| compound | space group | system | functional | remark | result | measured |
|---|---|---|---|---|---|---|
| SrAg6Sn2 | P4/mmm | neutral Sr vacancy, 36-atom cell, from the pure elements | BEEF-vdW | doubtful: it includes the strain energy of another functional's geometry | E_f 2.82 eV | - |
| plumboselite (O5Pb3Se) | - | Te substitutional on Se, 1 in 4 | DD-r2SCANH | - | computed widest DOS gap near the Fermi level E_F 4.102 eV; computed HOMO-LUMO energy gap ΔE_HL 4.102 eV | - |
| Al8Rh2Ti | Immm, orthorhombic | neutral Al vacancy (next to 8 Al, 2 Rh and 2 Ti), 33-atom cell, from the pure elements | HSE06 | doubtful: it includes the strain energy of another functional's geometry | E_f 1.96 eV | - |
| S4TeZr | - | neutral antisite Zr on the Te sublattice in a sheet, 36-atom cell | HSE06 | - | electron affinity 4.56 eV | - |
| Co2NiTa(100) slab | I-4m2, tetragonal | 9.0 Å film | OFR2 | - | net magnetic moment μ 0.44 μ_B/atom | - |
| AuSn | Pnma, orthorhombic | - | PBEsol | - | cell volume per atom 21.3 Å³/atom | AuSn (P63/mmc): volume 22.35 Å³/atom (diffraction) |
| O8SiZr3 | I-42m, tetragonal | N substitutional on O (4-fold site), 1 in 32 | PBEsol | - | substitution energy E_sub 5.22 eV | - |
| ordered Hf0.25Zr0.75PdGe | Cm, monoclinic | - | HSE06 | doubtful: it includes the strain energy of another functional's geometry | formation energy -0.97 eV/atom | - |
| InNi4Sn6(001) slab | I-42m, tetragonal | 4.7 Å film | HSE06 | - | WF 4.35 eV | - |
| Ca4In2O | I41/amd | Mg substituting for Ca (13-fold site), 1 in 16 | optB88-vdW | doubtful: it includes the strain energy of another functional's geometry | substitution energy E_sub 0.83 eV | - |
| ordered Hf0.5Ti0.5Se1.25Te0.75 | Pm, monoclinic | 2D sheet, 3 layers | r2SCAN+D3(BJ) | - | cleavage energy 0.37 J/m² | - |
| Sn2Ge3 | C2/m | Si substituting for Ge (site 2 of 3), 1 in 18 | HSE06 | doubtful: the average over energy may be far from the value at the Fermi level itself, and can even change the other way | electronic density of states near the Fermi level (within about 0.4 eV) 0.045 states/eV per atom | - |
| N7Sc4Y3 | R-3m, rhombohedral | neutral antisite Sc on the Y sublattice (site 2 of 2), 42-atom cell | SCAN0 | - | computed widest DOS gap near the Fermi level E_F 1.854 eV; computed HOMO-LUMO energy gap ΔE_HL 1.854 eV | - |
| HfS2Se2V | Cm, monoclinic | neutral Se vacancy (next to 1 Hf and 2 V), 36-atom cell | r2SCAN+D3(BJ) | - | average outward movement of the atoms coordinating the defect site 0.344 Å; maximum change in position of a host atom 0.379 Å | - |
| Rh3Ru | P63/mmc, hexagonal | - | r²SCAN | - | electronic density of states near the Fermi level (within about 0.2 eV) 1.378 states/eV per atom | - |
| ordered Ta0.75Nb0.25B | Pm-3m, cubic | - | HSE06 | - | formation energy -0.77 eV/atom | - |
| Al2As5Ga4P | Pm, monoclinic | neutral Al vacancy (site 1 of 2), 24-atom cell, from the pure elements | PBEsol+D3 | doubtful | E_f 3.63 eV | - |
| P4PtSi4 | P1, triclinic | B substitutional on Si (site 4 of 4), 1 in 16 | PET-MAD-S 1.6 (machine-learned potential) | - | substitution energy E_sub 0.15 eV | - |
| GeOZr3(100) slab | Cmcm, orthorhombic | 3.5 Å film | LDA | - | WF 3.63 eV | - |
| BaBr2MgS2Sr | Cmcm, orthorhombic | - | r²SCAN | - | formation energy referenced to the I4/mmm phases of Ba2MgS2Br2 and Sr2MgS2Br2 4.138 meV per atom | - |
| HfNTi3 | Amm2, orthorhombic | - | r2SCAN+rVV10+SOC | - | cell volume per atom 15.5 Å³/atom | - |
| B4CrTa(11-20) slab | P6/mmm, hexagonal | 6.1 Å film | SevenNet-0 (machine-learned potential) | - | surface energy 1.97 J/m² | - |
| sodium manganese trichloride(10-11) slab | R-3, rhombohedral | 10.8 Å film | PET-OMat-S (machine-learned potential) | - | surface energy 0.20 J/m² | - |
| NiPtY | P-62m, hexagonal | - | PBEsol | - | bulk modulus K 145 GPa | - |
| ordered Cd0.25Zn0.75Se0.5Te0.5(010) slab | Cm, monoclinic | 4.2 Å film | PBEsol | - | VBM depth below vacuum 5.77 eV | - |
| YPt2Sn | P63/mmc | (10-10) surface, 11.7 Å film | PBEsol | - | WF 3.87 eV | - |
| GaNb5Sn2 | C2/c, monoclinic | neutral Nb vacancy (15-fold site), 32-atom cell, from the pure elements | PET-OMat-S (machine-learned potential) | - | E_f 1.76 eV | - |
| SrBiO3 | R-3 | (11-20) surface, 12.2 Å film | r²SCAN | - | surface energy 0.58 J/m² | - |
| CdCl6Rb2Sn(10-10) slab | R-3, rhombohedral | 6.6 Å film | HSE06 | - | electron affinity 2.72 eV | - |
| HgSeSn(11-20) slab | P3m1, trigonal | 4.1 Å film | TASK | - | VBM depth below vacuum 5.01 eV | - |
| Ga3Hf3Zn | C2/m, monoclinic | Cd substitutional on Ga (next to 1 Ga, 5 Hf and 3 Zn), 1 in 18 | r²SCAN | - | substitution energy E_sub 1.35 eV | - |
| AlNiY2 | P4/mmm, tetragonal | - | r²SCAN | - | cell volume per atom 21.4 Å³/atom | - |